Crystal, Space group, observed, Method, Mean atomic volume [Å³ per atom]
Ca₂₃ZrW₇PoO₄₈, P1̄, -, r²SCANh, 12.9
Hf₄ZnPb₂C₂, R3m, -, r²SCAN, 19.4
CsLi₁₇Nb₁₈O₃₆, Pm, -, r²SCAN, 10.1
Bi₂NiPd₄Te₄, P3m1, -, r²SCAN, 22.5
Li₃Ti₃Nb₅Co₈Si₈, Amm2, -, r²SCAN, 13.3
ordered In₀.₅Al₀.₅S, I4/mcm, -, r²SCAN+rVV10, 22.7
KNa₇GdGa₅Ge₆O₂₄(BH₄)₂, P1, -, r²SCAN, 14.6
sarcopside-type Ni3(PO4)2, P21/c, volume = 10.65 Å³/atom (diffraction), r²SCAN+U, 10.7
ordered ZrGe₀.₁₂₅Si₀.₈₇₅, Pm, -, GGA-PBEsol, 17.4
CrTiO₅, Pnma, -, r²SCAN, 13.6
N₂O, Pnma, -, optB86b-vdW, 15.6
CaAs2, P21/m, -, r²SCAN+rVV10, 22.7
K₂HgSe₂, C2/m, -, r²SCAN+rVV10, 34.0
La4MgRu9Rh6As48, R-3, -, r²SCAN, 18.6
CsLi₂TlTiO₄, P1, -, r²SCAN+rVV10, 16.3
CuMg₃₁Ti₇NbN₃₂, P1, -, r²SCANh, 11.9
wurtzite BAs, P63mc, BAs (F-43m): volume = 13.63 Å³/atom (diffraction), r²SCANh, 13.6
ordered ZnSe₀.₅S₀.₅, I4̄2d, -, r²SCAN, 21.1
In7As5Te3, Cm, -, r²SCAN+rVV10, 30.5
pyrochlore Mn₂In₂O₇, -, -, r²SCAN, 10.4
CeBiHf₁₀O₂₄, P1, -, r²SCAN, 12.0
La₂BC, C2/m, -, r²SCAN, 23.8
ilmenite-type MgGeO₃, -, volume = 9.67 Å³/atom (diffraction), HSE06+D3, 9.4
RbNbSe₂, P6₃/mmc, -, r²SCAN+rVV10, 23.7
CsCdScSe₃, Cmcm, -, r²SCAN, 30.0
NaCuSnTe2, Pnma, -, r²SCAN+rVV10, 27.3
Mg₄MoZn₅Sn₆As₁₆, P4̄, -, r²SCAN+rVV10, 25.5
KIr₂Ge₂, I4/mmm, -, r²SCAN, 19.8
SrZr2N3, P-3m1, -, GGA-PBEsol, 13.3
CsTaS₂, P6₃/mmc, -, r²SCAN+rVV10, 21.9
CsRh₄₈Te₈, P2/m, -, r²SCAN+rVV10, 18.5
MgHgCd2S4, I-42m, -, HSEsol, 24.1